Simulation summary

PBEsol gives nickel vanadium selenide (NiV2Se4) (C2/m, #12) an energy of formation of -0.7 eV per atom.

PBEsol predicts that the neutral V_Sn defect in magnesium yttrium tin nitride (Mg2YSnN) (P4/mmm, #123) (pure-element reservoirs, 30-atom supercell) has a defect formation energy of 3.2 eV.

PBEsol predicts that NdCu2In intermetallic (Fm-3m, #225) has a volume of 18 Å³ per atom. Experimentally, it has a volume of 19.19 Å³/atom (diffraction).

PET-OMat-S (machine-learned potential) gives the Ge_Al defect in NbCo4Al intermetallic (F-43m, #216) (on 1 of 4 sublattice sites) a substitution energy of 1.0 eV.

r2SCAN gives Sr6Y3CdAg5 (Pmc21) (middle pair) a shortest distance between the two Cd atoms of 4.541 Å.

HISS predicts that a Cd3Zn2S2Te3(100) slab (Imm2, #44) (film thickness 8.6 Å) has an ionization potential of 5.9 eV.

WC predicts that the Ni_Au defect in Au2Ag7 intermetallic (P-31m, #162) (dopant: Ni, 25%) has a density of states within about 0.4 eV of the Fermi level of 0.378 states/eV per atom.

HISS predicts that LiBi3O4At2 (Amm2, #38) has a calculated smallest direct gap of 2.689 eV and a hole mass (harmonic mean over directions) of 0.515 m_e.